Computed values

Within DFT-PBEsol, the (110) surface of rock-salt SrTe (Fm-3m) (18.7 Å film) is found to have a mean distance to the nearest neighbour of 3.256 Å, a distance between the film's outermost nuclei of 16.51 Å and a shortest distance between two atoms of 3.184 Å.
a (001)-oriented rock salt rubidium chloride surface (13.1 Å film) was studied in DFT-PBEsol, where its surface energy equals 0.12 J/m².
Within PET-OMat-S+D3(BJ) (machine-learned potential), a Mg_{Ag} center (next to 3 Br and 3 Cl) in Ag₃ClBr₂ (P3̄m1) (1 in 12) is found to have a substitution energy of -2.09 eV.
Within LDA+SOC, a (110)-oriented wolfram surface (Im3̄m) (11.2 Å film) (remark: doubtful: it includes the strain energy of another functional's geometry) is found to have a surface energy of 3.68 J/m². As measured, W (Im-3m) has a mean surface energy of 2.9 J/m².
A neutral Va_{Ti} center in cubic strontium titanium trioxide (Pm3̄m) (35-atom cell) was studied in DFT (r2SCAN), where its calculated widest gap near the Fermi level equals 2.222 eV and its calculated gap between filled and empty levels equals 0.000 eV. As measured, undoped SrTiO3 (perovskite, Pm-3m) has a band gap of 3.3 eV.
Within PBE0@PBE, the (11-20) surface of GaTaC2 (R3m) (3.4 Å film) is found to have a calculated band gap of 2.33 eV.
Within DFT-PBE, an ultrathin sheet of Sn₃S₂Se₄ (R3) (2 layers) (remark: doubtful) is found to have an electron affinity of 5.40 eV.
A sheet of Sn2Ge6S3Se5 (Pm) (1 layer) was studied in DFT (LDA), where its calculated smallest direct gap equals 0.954 eV.